Compound & Symmetry & Case & Functional & Remark & Result & experiment \\
\hline
B27 TiSi & - & Al incorporated on the Si sublattice, 1 in 16 & PBE & - & ΔE$_{sub}$ 0.89 eV & - \\
trigonal Ca2 Cl1 Sb1 (11-20) surface & P3m1 & 11.4 Å film & HSE06@PBE & - & calculated minimum direct energy gap 1.878 eV & - \\
tetragonal GeO$_2$ & - & - & HSE06@PBE & - & calculated largest energy gap near the Fermi level 3.790 eV; calculated energy separation between the highest filled and lowest empty states 3.790 eV & band gap 4.6 eV (rutile, single crystal, spectroscopic ellipsometry) \\
InAlO3 & P63/mmc & neutral O vacancy (3-fold site), 30-atom cell, from the pure elements & SevenNet-0+D3(BJ) (machine-learned potential) & - & energy of formation 6.68 eV & - \\
hexagonal La5 Sb3 & P6$_3$/mcm & Y incorporated on the La sublattice (8-fold site), 1 in 20 & PBE & - & density of states N(E) averaged over approximately E$_F$ ± 0.4 eV 1.040 states/eV per atom & - \\
Ba2N & R-3m & (11-20) surface, 7.9 Å film & PBEsol & - & mean distance to the closest neighbouring atom 2.494 Å; separation of the film's two opposite outermost atomic planes 6.357 Å; shortest interatomic distance d$_{min}$ 2.480 Å & - \\
zinc-blende BP & - & - & PBEsol & - & calculated largest energy gap near the Fermi level 1.110 eV; calculated energy separation between the highest filled and lowest empty states 1.110 eV & band gap 2.1 eV \\
zinc-blende AlP & F-43m & neutral P-on-Al antisite, 54-atom cell, P-rich & r2SCAN+D3(BJ) & - & energy of formation 2.00 eV & - \\
wurtzite AlN & P63mc & (10-10) surface, 21.4 Å film & PBE+D3(BJ) & - & electron affinity 2.75 eV & AlN (wurtzite, P63mc): electron affinity 1.9 eV (298 K) \\
trigonal Cu1 O2 Zn1 & P3m1 & - & MACE-MPA-0 (machine-learned potential) & - & VRH shear modulus G 23.15 GPa; isotropic Young's modulus in the Voigt–Reuss–Hill (VRH) scheme 65.43 GPa; elastic stiffness constant C$_{11}$ 164.2 GPa; elastic stiffness constant C$_{12}$ 123.4 GPa; elastic stiffness constant C$_{13}$ 96.87 GPa; elastic stiffness constant C$_{33}$ 173.0 GPa & - \\
trigonal Al2 Co3 Fe1 & P-3m1 & - & EAM (force field) & - & VRH shear modulus G 58.12 GPa; isotropic Young's modulus in the Voigt–Reuss–Hill (VRH) scheme 155.7 GPa; maximum phonon frequency at Γ (simulation cell) 351.7 cm^-1; energy relative to the composition-weighted average of CoFe and CoAl in their Pm-3m forms -78.84 meV per atom & - \\
monoclinic ordered Li$_3$LaCSe$_{0.5}$S$_{0.5}$ & Cm & - & PBE & doubtful & hole effective mass m$_h$* harmonically averaged over directions 1.225 m0 & - \\
monoclinic Ge1 Si2 (100) surface & C2/m & 11.7 Å film, hydrogen-capped & HSE06 & - & IP 4.99 eV & - \\
F2 Pb1 S2 Zr1 & - & neutral Zr-on-Pb antisite in a sheet, 24-atom cell & PBEsol & - & thickness d from the bottommost to the topmost atom 4.973 Å; average outward displacement of the defect's nearest neighbors -0.079 Å; maximum host-atom displacement Δr$_{max}$ 0.132 Å & - \\
Zr3NbN4 & Pm-3m & - & PBE & - & atomic volume 11.8 A^3/atom & - \\
WMoSi4 & C2/m & (100) surface, 12.1 Å film & PBE & - & density of states N(E) averaged over approximately E$_F$ ± 0.2 eV 0.443 states/eV per atom & - \\
trigonal Si2 Ta1 & P3$_1$12 & Nb incorporated on the Ta sublattice, 1 in 9 & PBEsol & - & ΔE$_{sub}$ -0.27 eV & - \\
monoclinic C1 N1 Nb1 Ti1 & C2/m & - & PBEsol & - & min. optical phonon freq. at Γ (imag. as negative) 173.9 cm^-1 & - \\
trigonal Pd2 Rh1 (0001) surface & P-3m1 & 6.7 Å film & PBE & - & density of states N(E) averaged over approximately E$_F$ ± 0.2 eV 2.130 states/eV per atom & - \\
hcp Ru & P6$_3$/mmc & - & r2SCAN & - & calculated band gap 0.00 eV & band gap 0 eV (hexagonal, a metal, no gap) \\
cubic O4 Si1 Ti1 & F-43m & - & LAK & - & atomic volume 20.7 A^3/atom & - \\
rhombohedral ordered Mg$_{0.5}$Zn$_{0.5}$SnO$_3$ & R3 & - & r2SCAN+D3(BJ) & - & formation enthalpy -2.09 eV atom⁻¹ & - \\
Fe1 Mo2 & - & (001) film, about 13 Å thick ({110} on the underlying cubic axes), with Re for the outermost Mo & PBE & - & magnetic moment per atom 0.78 μB/atom & - \\
WSTe & P63mc & sheet, 2 layers & r2SCAN+rVV10 & - & calculated minimum direct energy gap 0.580 eV & - \\